Calculated properties

We ran DFT-r2SCAN on Mg2SrS3 (P-3m1) and found that its directionally averaged hole effective mass (harmonic mean) is 0.517 m0.
We ran AM05 on magnesium orthosilicate (I-42d) and found that its energy relative to the Fd-3m phase is -7.27 meV/atom.
When rock-salt InAs (Fm-3m) is calculated with DFT (LDA), the electronic density of states near the Fermi level (within about 0.2 eV) is 0.579 states/eV per atom and the ⟨vF⟩ is 8.597 10⁵ m/s.
We ran DFT-r2SCAN on HgCd3S2Te2 (P3m1) (at 6 GPa) and found that its volume per atom is 27.3 Å^3/atom.
We ran DFT-PBEsol on ZnCuPt2 (Pmm2) and found that its electrical resistivity at 300 K is 5.6 μΩ·cm.
When Ag2Ga2SSe3 (R3m) (on the lattice of In2Ga2SSe3) is calculated with optB86b-vdW, the computed band gap Eg is 0.00 eV.
When CdNaRbF6 (P312) (+3% shear deformation between [11-20] and [0001]) is calculated with r2SCAN+D3(BJ), the computed band gap Eg is 0.00 eV.
As measured, MoO2 (monoclinic, P21/c) has a highest zone-centre phonon of 740 cm⁻¹ (film, Raman spectroscopy). When rutile molybdenum dioxide (P42/mnm) is calculated with DFT-PBEsol (remark: without LO-TO splitting), the highest-frequency Γ mode without LO–TO splitting is 618 cm⁻¹.
We ran rMS-RPBEl on BiMoBaO6 (P312) (lattice parameters set to BaMoSbO6 values) and found that its computed band gap Eg is 0.00 eV.
We ran MEAM (force field) on Pt3Mo (Pmmn) (+1.6% equibiaxial strain in (100), other strain components zero) and found that its ΔE vs. the undeformed cell is 12.55 meV/atom and its mean biaxial stress (tension positive) is 7.899 GPa.
When fluorite-type lead dioxide is calculated with DFT-PBEsol, the electronic density of states near the Fermi level (within about 0.2 eV) is 0.280 states/eV per atom, the ⟨vF⟩ is 2.144 10⁵ m/s and the energy relative to the Pnnm phase is 81.86 meV/atom.
We ran DFT-r2SCAN on Al3AsSb2 (P-4m2) and found that its effective mass of electrons is 0.21 m0.
We ran DFT-PBEsol on Cd3S2Se (Cmc21) and found that its volume per atom is 25.8 Å^3/atom.
In experiments on CsCdCl3 (Pm-3m), the volume is 28.12 Å³/atom (diffraction). When cubic CsCdCl3 (Pm-3m) is calculated with DFT-PBEsol, the volume per atom is 28.3 Å^3/atom.
When GaInCu2Se2S2 (Fmm2) (-0.75% uniaxial deformation along [010]) is calculated with DFT-PBEsol, the volume per atom is 21.0 Å^3/atom.
When Bi2AlGaO6 (Cm) is calculated with DFT-PBEsol, the relative permittivity εr (electronic contribution, averaged over directions) is 5.639 and the polarization-averaged long-wavelength refractive index is 2.375.
We ran DFT-PBEsol on aluminum niobate (F-43m) and found that its effective mass of electrons is 2.30 m0.
We ran revTPSS on Ti4MoCu3 (P4mm) and found that its enthalpy of formation is 0.02 eV atom⁻¹.
When Mg6La4CdAg (Fmm2) is calculated with r2SCAN+SOC, the electronic density of states near the Fermi level (within about 0.4 eV) is 0.782 states/eV per atom.
When Sn2SiC (P3m1) (+2% uniaxial strain along [0001]) is calculated with DFT-HSE06, the volume per atom is 21.5 Å^3/atom.
We ran DFT-r2SCAN on Ir2TaMg (I4/mmm) and found that its phonon-induced electrical resistivity parallel to the basal plane at 300 K is 85.58 μΩ·cm, its c-axis resistivity due to electron-phonon scattering at 300 K is 5.365 μΩ·cm, its e-ph coupling constant is 0.256 and its mean free path of electrons at 300 K is 18.44 nm.
We ran r2SCAN+rVV10 on Ni5Co (P4/mmm) (+0.8% uniaxial deformation along [110]) and found that its net magnetization is 0.93 μB per atom.
We ran DFT-r2SCAN on PbRb2Se2O8 (R-3m) and found that its volume per atom is 16.3 Å^3/atom.
In the lab, unstrained SiO2 (P42/mnm) shows an optical gap of 8.75 eV (single crystal, 290 K, optical absorption threshold). We ran DD-RSH-CAM on α-cristobalite silica (P41212) (+0.5% isotropic strain within the (001) plane) and found that its computed Eg^dir is 10.82 eV.
When Ni2PtSi4 (R-3m) (at 9 GPa) is calculated with GFN1-xTB (tight binding), the volume per atom is 14.1 Å^3/atom.
We ran PBEsol+DMFT on Ni2LaMgP2 (P-3m1) (-0.5% isotropic strain within the (11-20) plane) and found that its largest screened d-shell local moment in the paramagnetic phase is 0.066 Bohr magnetons, its maximum instantaneous local moment of a d shell is 0.949 Bohr magnetons and its quasiparticle mass renormalization is 1.215.
We ran PET-MAD-S 1.6 (machine-learned potential) on In5RuLa (P4/mmm) (remark: without LO-TO splitting) and found that its highest-frequency Γ mode without LO–TO splitting is 193 cm⁻¹.
We ran DFT-PBEsol on CdZn3S3Te (P3m1) (at 0.5 GPa) (remark: without LO-TO splitting) and found that its highest-frequency Γ mode without LO–TO splitting is 335 cm⁻¹.
When CuNb2 (P4/nmm) is calculated with DFT-PBEsol, the cell length a is 3.242 Å, the c-axis length is 8.957 Å, the density ρ is 8.797 g/cc, the mean nearest-neighbor separation is 2.682 Å and the mean Cu–neighbor distance (9 nearest neighbors) is 2.650 Å.
We ran MS-B86bl on K2PdS2 (Cmc21) and found that its volume per atom is 26.3 Å^3/atom.
We ran DFT-r2SCAN on SnHgAg2S2Se2 (Fmm2) (+2.4% isotropic strain within the (001) plane) and found that its longest Hg–neighbour distance in the first coordination sphere is 2.690 Å and its out-of-plane strain ε⊥ for the (001) orientation is -3.577 %.
When Al2InSe3 (C2/m) is calculated with r2SCAN+D3(BJ), the frequency of the lowest Γ-point optical mode (negative values denote imaginary frequencies) is 48.27 cm⁻¹.